1. tetragonal ScTaN₂O (P4mm): HSE volume 14.1 Å³/atom
2. orthorhombic Pd₅Al (Pmmn): MACE-MPA-0 (machine-learned potential) bulk modulus 155 GPa
3. tetragonal Pd₆AuCu (P4/mmm): PET-MAD-S 1.6 (machine-learned potential) formation energy -0.05 eV/atom
4. cubic Co₂GaGe (Fm3̄m): BEEF-vdW magnetic moment 0.31 μB/atom
5. tetragonal Cr₂FeGaN (P4/mmm): r²SCAN formation energy -0.17 eV/atom
6. orthorhombic Al₅GaP₅As (Pmm2), shear strain of +4.5% between the [001] and [010] directions: r²SCAN electron effective mass 0.33 m_e
7. monoclinic Ti₃Se₄ (C2/m), at a pressure of 6 GPa: GGA-PBEsol volume 17.6 Å³/atom
8. rhombohedral Au₂AgSn₄ (R3̄m): PET-OMAD-S (machine-learned potential) volume 23.4 Å³/atom
9. tetragonal Ru₂NiSnSi₂ (P4/mmm), in the unit cell of Ru₂NiGeSi₂: GGA-PBEsol (remark: doubtful: a control may not isolate what it is meant to, or may not be quite as described) bulk modulus 305 GPa
10. monoclinic C₆H₃F₃ (C2/c), at a pressure of 1.5 GPa: HSE12 calculated band gap 5.78 eV
11. monoclinic AuBiTe (C2/c), (001) biaxial strain, ε = +1.6%: PBEsol0 calculated smallest direct gap 1.399 eV, energy relative to the unstrained cell 3.883 meV/atom, mean in-plane stress, positive in tension 1.322 GPa
12. monoclinic InGaAlTe₃ (Cm), (001) biaxial strain, ε = +2.4%: HSE06+D3 calculated band gap 1.81 eV
13. NbPt2Al5 (I4/mmm): DFT-LDA density of states within about 0.2 eV of the Fermi level 0.415 states/eV per atom
14. rock-salt SrO (Fm-3m), +3% biaxial strain in the (110) plane: SCAN energy relative to the unstrained cell 17.79 meV/atom, mean in-plane stress, positive in tension 5.378 GPa
15. rhombohedral Cs₃In₃As₂ (R3̄m): r²SCAN volume 35.3 Å³/atom
16. trigonal SrCu₂GeSb₂ (P3̄m1): HSE volume 22.9 Å³/atom
17. tetragonal IrPtNiGa (P4/nmm): GGA-PBEsol formation energy -0.28 eV/atom
18. rhombohedral TlAgMnSnCl₆ (R3), in the unit cell of TlAgMnSnBr₆: DFT-LDA magnetic moment 0.50 μB/atom
19. trigonal Ti₈Al₄CN₃ (P3̄m1), -3% uniaxial deformation along [11̄00]: optB86b-vdW density of states within about 0.4 eV of the Fermi level 0.445 states/eV per atom
20. tetragonal SbO₂ (I4₁/amd): PET-OMAD-S (machine-learned potential) volume 15.5 Å³/atom [measured: SbO2 (Pna21): volume 12.81 Å³/atom (diffraction)]
21. LiZn4As3 (R-3m): r²SCAN calculated band gap 0.34 eV
22. tetragonal MnGaGe (P4/nmm): rSCAN (remark: doubtful) volume 15.1 Å³/atom
23. monoclinic Mn₂SeTe (Cm): GGA-PBEsol transverse speed of sound in a polycrystal 1.273 km/s, elastic Debye temperature 145.7 K
24. orthorhombic CsMg₃ZnSbAs₂ (Pmm2): HSE density 4.034 g/cm³, mean distance to the nearest neighbour 2.804 Å, lattice constant a 4.435 Å, lattice constant b 4.527 Å, lattice constant c 11.13 Å, mean distance from the Sb site to its 8 nearest neighbours 2.904 Å